DFT results

GGA-PBE predicts that ScCrHfO5 (space group Cc) has a volume of 11.9 Å3/atom. r2SCAN+rVV10 predicts that delafossite CuAlO2 (space group R-3m) has a volume of 9.8 Å3/atom. When it is measured, the volume is 10.04 Å³/atom (diffraction). r²SCAN gives ScMnH4 (space group P4/mmm) (treated as non-magnetic) a volume of 6.8 Å3/atom. r²SCAN gives RhPt2Al2 (space group P4/mmm) a volume of 14.1 Å3/atom. r2SCAN+rVV10 gives AgYS2 (space group R-3m) (treated as non-magnetic) a volume of 21.1 Å3/atom. r²SCAN predicts that NaLi2N (space group Fm-3m) has a volume of 9.4 Å3/atom. Experiment gives NaLi2N (Cmmm) a volume of 13.53 Å³/atom (diffraction). r2SCAN+U predicts that Ag2Fe3O2F7 (space group P4/mmm) has a volume of 12.8 Å3/atom. GGA-PBE predicts that Li2MnSn (space group Fm-3m) has a volume of 16.6 Å3/atom. r²SCAN predicts that NaMoSi2O6 (space group C2/c) has a volume of 11.1 Å3/atom. r2SCAN+D4 gives NH4IO3 (space group R3) a volume of 10.3 Å3/atom. r²SCAN predicts that Ga2ReO6 (space group P42/mnm) has a volume of 10.2 Å3/atom. r²SCAN predicts that SrCu2GeSe4 (space group Ama2) has a volume of 23.9 Å3/atom. HSE gives BeGeN2 (space group Cm) a volume of 9.2 Å3/atom. r2SCAN+D3 predicts that perovskite strontium hafnium sulfide has a volume of 22.9 Å3/atom. r2SCAN+U predicts that NaMn2F6 (space group Cmmm) has a volume of 12.9 Å3/atom. r²SCAN predicts that La2ZrZn9 (space group R3m) has a volume of 18.4 Å3/atom. r2SCAN+rVV10 predicts that Ba3ZrSe5 (space group P6_3/mcm) has a volume of 28.4 Å3/atom. HSE gives Ca4TiN4 (space group P-1) a volume of 15.6 Å3/atom. Measurements on it find a volume of 15.77 Å³/atom (diffraction). r²SCAN gives NaCrP2S6 (space group Fdd2) a volume of 23.6 Å3/atom. r²SCAN gives La2Ni2In (space group Pbam) a volume of 22.9 Å3/atom. r2SCAN+rVV10 predicts that CsMgFeS3 (space group Cmcm) has a volume of 24.7 Å3/atom. r²SCAN gives CaGd2O4 (space group Cmcm) a volume of 14.7 Å3/atom. GGA-PBE gives SrRu2Ge2 (space group I4/mmm) a volume of 19.6 Å3/atom. r²SCAN predicts that barium aluminum tantalate (space group Fm-3m) has a volume of 12.7 Å3/atom.